DFT results

Experiment gives unstrained LiI (Fm-3m) a band gap of 6.4 eV.
Q: What does HSE06+D3 give for LiI in P-3m1 (+1% uniaxial strain along [1-100], other dimensions held)?
A: The calculated energy gap is 5.2 eV.

Task: estimate the DFT-LDA result for ReWTeSe3 in Pmn2_1, #31.
Answer: calculated energy gap 0.0 eV

Task: estimate the AM05 result for SrPb2Se3 in P-3m1.
Answer: calculated energy gap 1.1 eV

Q: What does HSE06 hybrid DFT give for Zn4Hg2TeSSe4 in C2, #5?
A: The calculated energy gap is 1.3 eV.

In the lab, unstrained ZnSnAs2 (I-42d) shows a band gap of 0.59 eV (single crystal).
Task: estimate the GW (G₀W₀@HSE06) result for chalcopyrite ZnSnAs2 in I-42d (-1.6% uniaxial strain along [001]).
Answer: calculated energy gap 0.7 eV

Task: estimate the HSE06 hybrid DFT result for Ru3W5 in Pm, #6.
Answer: calculated energy gap 0.0 eV

As measured, unstrained ZnTe (cubic, F-43m) has a band gap of 2.26 eV (300 K).
Q: What does HSE06 hybrid DFT give for cubic zinc telluride (uniaxial strain ∥ [110]: -1.2%)?
A: The calculated energy gap is 2.2 eV.

Task: estimate the GW (G₀W₀@HSE06) result for ZnHgCdMgTe4 in Pm, #6.
Answer: calculated energy gap 1.8 eV

Task: estimate the HSE12 result for SnWV6 in Pm-3, #200 (with the lattice vectors of V6WGe).
Answer: calculated energy gap 0.0 eV

Q: What does HISS+SOC give for HgSnSe in Cmme?
A: The calculated energy gap is 0.0 eV.

Experiment gives NiTa2 (I4/mcm) a band gap of 0 eV (C16, a metal, no gap).
Task: estimate the DFT (PBEsol) result for CuAl2-type NiTa2.
Answer: calculated energy gap 0.0 eV

In the lab, Ti2S (Pnnm) shows a band gap of 0 eV (metallic, no gap).
Q: What does TM give for Ti2S in P6_3/mmc, #194?
A: The calculated energy gap is 0.0 eV.

Q: What does HSE03 give for Zr2SSe3 in C2/m, #12?
A: The calculated energy gap is 0.9 eV.

Q: What does r2SCAN meta-GGA give for Sr2AlTaO6 (strontium aluminum tantalate) in I4/m, #87?
A: The calculated energy gap is 4.2 eV.

When Al2Se3 (α) is measured, the band gap is 3.1 eV.
Task: estimate the HSE06+D3(BJ) result for Al2Se3 (aluminium selenide) in Cm, #8.
Answer: calculated energy gap 2.1 eV

Task: estimate the HSEsol result for NaYIn2Br6 in R3.
Answer: calculated energy gap 4.2 eV